Calculated properties

- γ-TiAl (P4/mmm), +1% uniaxial strain along [110]: PBEsol electron-phonon resistivity at 300 K 19.9 μΩ·cm [measured: unstrained TiAl (phase not stated): resistivity 48.5 μΩ cm (fused sample)]
- CsCl-type ZrRu: PBEsol cell volume per atom 16.9 Å^3/atom [measured: volume 17.16 Å³/atom (diffraction)]
- 1T-palladium ditelluride, (0001) in-plane biaxial strain of +0.8%: PBEsol product of resistivity and electron mean free path in the ab plane 11.65 10⁻¹⁶ Ω m², (ρλ)_c 14.22 10⁻¹⁶ Ω m², strain energy 1.192 meV/atom, mean in-plane stress σ∥ (positive = tensile) 1.000 GPa
- NaGaTe2 (No. 122): LDA cell volume per atom 31.6 Å^3/atom
- HfTi2C2N (No. 164): PET-OMat-S (machine-learned potential) isotropic shear modulus μ (Hill approximation) 169.8 GPa, Hill Young's modulus EH 414.2 GPa, elastic tensor component C11 476.0 GPa, elastic tensor component C12 134.5 GPa, elastic tensor component C13 134.1 GPa, elastic tensor component C33 458.3 GPa
- HfNi2 (Fd-3m), on the lattice of HfW2: WC total magnetic moment per atom 0.00 μ_B/atom
- YNi2Si2 (No. 139): PBEsol DOS near EF (about ±0.2 eV) 0.619 states/eV per atom, isotropic shear modulus μ (Hill approximation) 74.65 GPa, Hill Young's modulus EH 191.8 GPa, elastic tensor component C11 249.2 GPa, elastic tensor component C12 71.73 GPa, elastic tensor component C13 114.3 GPa
- ordered Si0.5Ge0.5 (No. 164), (0001) in-plane biaxial strain of +1%: PBEsol elastic tensor component C44 42.37 GPa, strain energy 2.446 meV/atom, mean in-plane stress σ∥ (positive = tensile) 1.838 GPa, Poisson's ratio (Voigt–Reuss–Hill average) 0.220, aggregate compressional wave velocity VP 6.109 km/s, polycrystalline transverse sound velocity 3.662 km/s
- gamma-copper iodide (No. 216): PBEsol bulk elastic modulus 49 GPa [measured: bulk modulus 36.6 GPa (powder, high-pressure neutron diffraction)]
- Ga2AlPAs2 (No. 119): PBEsol (remark: without LO-TO splitting) top zone-centre optical mode 387 cm⁻¹
- YGaN2 (No. 115), same cell size and shape as InGaN2: PBEsol mean NN distance 2.005 Å, average Y-site bond length (4 nearest neighbors) 2.163 Å
- ordered PtTe0.25S0.75 (No. 121): PBEsol ρ 10.34 g/cm³, mean NN distance 2.353 Å, unit cell dimension a 5.063 Å, unit-cell parameter c 12.58 Å, average distance from S to its 4 nearest neighbors 2.351 Å, average distance from Te to its 4 nearest neighbors 2.486 Å
- ordered Cd0.5Zn0.5S (No. 115): PBEsol hole eff. mass (directional harmonic avg.) 0.313 m_e
- MoTaC2 (No. 164): PET-OMat-S (machine-learned potential) cell volume per atom 11.1 Å^3/atom
- hexagonal WC (P-6m2), +3% biaxial strain in the (0001) plane: PBE product of resistivity and electron mean free path in the ab plane 21.38 10⁻¹⁶ Ω m², (ρλ)_c 36.22 10⁻¹⁶ Ω m², strain energy 47.32 meV/atom, mean in-plane stress σ∥ (positive = tensile) 22.59 GPa
- NbCo2Al (No. 123): PBE DOS near EF (about ±0.2 eV) 0.719 states/eV per atom, Fermi velocity averaged over the Fermi surface 3.860 10⁵ m/s